{"formula": "TiCo₂B₄(112) surface", "sg": "No. 71", "xc": "RPBE", "ΔE_ads of undissociated H₂ at the RPBE level [eV]": -0.16}
{"formula": "SrBi₂O₄", "sg": "No. 12", "xc": "G₀W₀@r2SCAN", "computed E_g (G0W0) [eV]": 4.19}
{"formula": "GaSiSe", "sg": "R-3m", "xc": "r2SCAN meta-GGA", "E_b (hydrogenic donor) [meV]": 26.3, "a_B* of a hydrogen-like donor [Å]": 29.9, "ε_static (point-charge screening)": 9.2}
{"formula": "brownmillerite Ca₂MnAlO₅", "xc": "r2SCAN meta-GGA", "V/N [Å3/atom]": 12, "experimental value": "volume 11.87 Å³/atom (diffraction)"}
{"formula": "BeCN₂", "sg": "No. 119", "xc": "r2SCAN meta-GGA", "V/N [Å3/atom]": 9}
{"formula": "PdAg₂Se(130) surface", "sg": "No. 63", "xc": "RPBE", "surface formation energy [J m⁻²]": 0.1}
{"formula": "AgHg₂GaS₄", "sg": "No. 121", "xc": "DD-RSH-CAM with spin-orbit coupling", "computed energy band gap [eV]": 1.5}
{"formula": "Y2In", "sg": "P63/mmc", "xc": "r2SCAN meta-GGA", "V/N [Å3/atom]": 28, "experimental value": "volume 28.26 Å³/atom (diffraction)"}